According to HSE06, the (0001) surface of Ba3Sr3Ca in P63/m (3.4 Å film) has a calculated band gap of 0.00 eV.
At the GGA-PBEsol level, the (001) surface of CdO in Fm-3m (16.5 Å film) shows a share of 589 nm light that the free film absorbs of 6.223 % and a share of 193 nm light that the free film absorbs of 21.17 %.
According to SevenNet-0 (machine-learned potential), AlScZr2 in P4/mmm (remark: doubtful: it relaxed to a cell whose proportions differ from the given one's by over 8%) has a bulk modulus of 91 GPa.
At the r²SCAN level, neutral Cr on the Au site (site 2 of 3) in Au3Cr in I4/mmm (32-atom supercell, Cr-rich conditions) shows a formation energy of 0.23 eV.
At the r2SCAN-L level, HfSeTa in P4/nmm shows a calculated band gap of 0.00 eV.
According to optB88-vdW, a (110) thin film of AlNbRh2 (film thickness ~8 Å) has a work function of 4.84 eV.
According to r²SCAN, Mn incorporated on the Ti sublattice in AlGaNbTi in Pmmm (1-in-8 replacement) has a substitution energy of 0.75 eV.
At the GGA-PBEsol level, the Pd2S2Y7 (010) surface in Imm2 (14.9 Å thick film) shows a work function of 3.74 eV.
According to GGA-PBEsol, AgCaSb in Pnma has a volume of 24.0 Å³/atom. Experiment gives it a volume of 24.75 Å³/atom (diffraction).
According to PBEsol+D3(BJ), Cd3S4Se2Zn3 in Cm has a calculated band gap of 0.94 eV.
According to vdW-DF-cx, the C2Hf3N2Zr (11-20) surface in R3m (6.5 Å thick film) has a work function of 3.06 eV.
At the LDA level, InMgZr2 in I4/mmm shows a density of states within about 0.4 eV of the Fermi level of 0.890 states/eV per atom.